Crystal & Symmetry & System & Theory & Volume per atom [A^3/atom] & observed \\
\hline
V5C2 & C2/c & - & r2SCAN & 10.6 & - \\
Ag1 Rh1 S2 & P3m1, No. 156 & - & r2SCAN+rVV10 & 17.9 & - \\
Fe1 Mg1 O7 P2 & P$\bar{1}$, No. 2 & - & r2SCAN+U & 11.0 & - \\
Ge3 Mn16 Sb1 Te8 & Cmmm, No. 65 & - & r2SCAN & 25.3 & - \\
C1 Ga1 N1 Si1 & P3m1, No. 156 & - & HSE06 & 10.7 & - \\
Ca1 Ge1 Mn1 & P4/nmm, No. 129 & - & r2SCAN & 21.4 & volume = 21.53 Å³/atom (diffraction) \\
Rh1 Sn1 & P$\bar{6}$2m, No. 189 & - & r2SCAN & 19.5 & Rh1 Sn1 (P213): volume = 16.90 Å³/atom (diffraction) \\
LuBiAlTe3 & P-3m1 & - & optB88-vdW & 34.4 & - \\
B10 Be2 Ti5 V1 & Amm2, No. 38 & - & r2SCAN & 8.7 & - \\
Y2O3 & R-3c & - & r2SCAN & 14.6 & Y2O3 (Ia-3): volume = 14.89 Å³/atom (diffraction) \\
Al4 Pt3 Si4 & Ibam, No. 72 & - & r2SCAN & 16.3 & - \\
Cu3 Rb2 Se3 & Cmcm, No. 63 & - & r2SCAN+rVV10 & 28.5 & - \\
Ti2MnFe & Fm-3m & - & r2SCAN & 14.1 & - \\
KNa2Pb3Mg3In3Se12 & Imma & no spin & r2SCAN & 24.8 & - \\
CaHf2O2N2 & R-3m & - & rev-vdW-DF2 & 12.5 & - \\
PtAlGe & F-43m & - & r2SCAN & 17.3 & - \\
iron palladium (FePd) & I4$_1$/amd, No. 141 & - & r2SCAN & 13.8 & - \\
Pb1 S3 Se1 Sr3 & P4/mmm, No. 123 & - & r2SCAN+rVV10 & 27.8 & - \\
BiTa3S6 & P6322 & - & r2SCAN & 20.8 & - \\
C3 Nb2 S2 Ta2 & R3m, No. 160 & - & r2SCAN+D4 & 13.7 & - \\
Co1 H6 Mg2 & P6$_3$mc, No. 186 & - & r2SCAN & 7.3 & - \\
Tl2HgS4 & I-4 & - & r2SCAN+rVV10 & 26.2 & - \\
Al1 Be2 C1 Ta3 & Fd$\bar{3}$m, No. 227 & - & r2SCAN & 13.2 & - \\
Cu1 N4 Sc4 & I4/mmm, No. 139 & - & r2SCAN & 11.7 & - \\